At the DFT-PBE level, Ga3AlN3As in Amm2 shows a density of states within about 0.2 eV of the Fermi level of 0.097 states/eV per atom.
According to r2SCAN+D3(BJ), VBrCl in Cm (at 2 GPa) has a magnetic moment of 0.00 μB/atom.
At the modified Tersoff (force field) level, hexagonal diamond Si in P6_3/mmc (+2.4% uniaxial strain along [1-100]) (remark: without LO-TO splitting) shows a highest zone-center phonon of 618 cm-1. In experiments on unstrained Si (4-layer polytype, P63/mmc), the highest zone-centre phonon is 516 cm⁻¹ (powder, Raman at room temperature).
According to DFT-PBEsol, arsenopyrite FeAsS (+2.25% shear strain between [100] and [010]) (remark: doubtful) has a hole mass (harmonic mean over directions) of 1.513 m_e.
According to DFT (LDA), ordered Sn0.5Ge0.5Se2 in P-3m1 (+2.4% uniaxial strain along [0001], other dimensions held) has a density of states within about 0.2 eV of the Fermi level of 0.219 states/eV per atom, an energy relative to the unstrained cell of 1.118 meV/atom and a uniaxial stress, positive in tension of 0.619 GPa.
At the PET-OMat-S (machine-learned potential) level, CaS3 in Pmm2 shows a lowest optical phonon at the zone centre (negative if imaginary) of -57.73 cm⁻¹.
According to DFT (LDA), Ti2CN in R-3m (+2.25% biaxial strain in the (0001) plane) has a strain normal to the (0001) plane of -1.322 %.
At the DFT (LDA) level, Ti2P2As3Cl3 in Cm shows a density of states within about 0.2 eV of the Fermi level of 0.587 states/eV per atom.
At the PET-OMat-S (machine-learned potential) level, Ru2RhNiAl4 in R-3m shows an elastic constant C44 of 104.3 GPa.
At the DFT-PBE level, CuCr4AlS8 in F-43m shows a formation energy of -0.76 eV/atom.
According to HSE06@PBE, Mg3Cd3SeTe5 in P3m1 (+3% shear strain between [11-20] and [1-100]) has a theoretical band gap of 1.77 eV.
According to DFT-r2SCAN, RbZn2BO3Cl2 in R32 has a hole mass (harmonic mean over directions) of 1.996 m_e.
At the WC level, NiAl2 in Immm (+3.6% shear strain between [010] and [001]) shows a density of states within about 0.2 eV of the Fermi level of 0.273 states/eV per atom and a mean Fermi velocity of 7.570 10⁵ m/s.
According to DFT-r2SCAN, a nanosheet of FeSe (remark: doubtful) has a density of states within about 0.2 eV of the Fermi level of 0.642 states/eV per atom.
According to GFN1-xTB (tight binding), Ti2NbVN4 in Pmmm has a volume of 8.2 Å³/atom.
According to MACE-MPA-0+D3(BJ) (machine-learned potential), HfSSe in P3m1 (-1.5% uniaxial strain along [0001]) has a lowest optical phonon at the zone centre (negative if imaginary) of 128.3 cm⁻¹.
According to DFT-PBE, In4Ga2As3Sb3 in Amm2 has a volume of 26.2 Å³/atom.
According to BLYP+D3, ordered Cd0.5Zn0.5Cl2 in C2/m has a volume of 23.1 Å³/atom.
According to DFT-r2SCAN, La3TiAl2O9 in P4/mmm has a magnetic moment of 0.05 μB/atom.
According to DFT-PBE, ordered ZnS0.25Se0.25Te0.5 in Pm has a formation energy of -0.56 eV/atom.
According to HSE06@PBE, a sheet of InGaS2 (on the lattice of InGaSe2) has a theoretical band gap of 2.01 eV.
According to rev-vdW-DF2, Sn2SbS2I3 in Cmcm (+3% biaxial strain in the (010) plane, other dimensions held) has a mean distance to the nearest neighbour of 2.923 Å, a shortest distance from S to its first shell of neighbours of 2.627 Å and a longest distance from S to its first shell of neighbours of 2.904 Å.
At the DFT-PBEsol level, AuIn3 in P6_3/mmc (remark: doubtful) shows a density of states within about 0.2 eV of the Fermi level of 0.437 states/eV per atom.
According to DFT-r2SCAN, CaSbO3 in Pm-3m has a volume of 14.2 Å³/atom.